First-principles data

RbCs2P (Fm-3m) by MACE-MPA-0+D3(BJ) (machine-learned potential) (remark: without LO-TO splitting) => highest phonon wavenumber at q = 0 (without LO–TO splitting) 126 cm^-1
cubic zinc dioxide (ZnO2) (Pa-3, no. 205), biaxial ε_∥ = +0.5%, (110) plane by r2SCAN meta-GGA (remark: without LO-TO splitting) => highest phonon wavenumber at q = 0 (without LO–TO splitting) 880 cm^-1
LiCo2Si (Fm-3m) by r2SCAN meta-GGA (remark: without LO-TO splitting) => highest phonon wavenumber at q = 0 (without LO–TO splitting) 554 cm^-1
rhombohedral MoNb2HfO6 (R3, no. 146), at the lattice parameters of HfV2MoO6 by PET-OMat-S (machine-learned potential) (remark: without LO-TO splitting) => highest phonon wavenumber at q = 0 (without LO–TO splitting) 583 cm^-1
rhombohedral V2MoC2 (R-3m, no. 166), at the lattice parameters of ZrV2C2 by DFT (PBEsol) (remark: without LO-TO splitting) => highest phonon wavenumber at q = 0 (without LO–TO splitting) 589 cm^-1
rhombohedral CuLi3Cl4 (R3m, no. 160) by PET-OMat-S (machine-learned potential) (remark: without LO-TO splitting) => highest phonon wavenumber at q = 0 (without LO–TO splitting) 399 cm^-1
hexagonal Ba3NP (P63/mmc, no. 194) by DFT (PBEsol) (remark: without LO-TO splitting) => highest phonon wavenumber at q = 0 (without LO–TO splitting) 470 cm^-1
LiSe2 (P21/c) by HSE06 hybrid DFT (remark: without LO-TO splitting) => highest phonon wavenumber at q = 0 (without LO–TO splitting) 346 cm^-1
tetragonal Ga2AgLu3 (P4/mmm, no. 123) by r2SCAN meta-GGA (remark: without LO-TO splitting) => highest phonon wavenumber at q = 0 (without LO–TO splitting) 147 cm^-1
rhombohedral Sn3SeS5 (R3, no. 146) by PET-OMAD-S+D3(BJ) (machine-learned potential) (remark: without LO-TO splitting) => highest phonon wavenumber at q = 0 (without LO–TO splitting) 326 cm^-1
rhombohedral Al2NiCo2 (R3m, no. 160) by PET-OMat-S (machine-learned potential) (remark: without LO-TO splitting) => highest phonon wavenumber at q = 0 (without LO–TO splitting) 381 cm^-1
MnO (P63mc), on the lattice of CdO by HISS (remark: without LO-TO splitting) => highest phonon wavenumber at q = 0 (without LO–TO splitting) 426 cm^-1 [lab value: unstrained MnO (rhombohedrally distorted rock salt, type-II antiferromagnetic, Fm-3m): highest zone-centre phonon = 293.6 cm⁻¹ (single crystal, 4.3 K, inelastic neutron scattering)]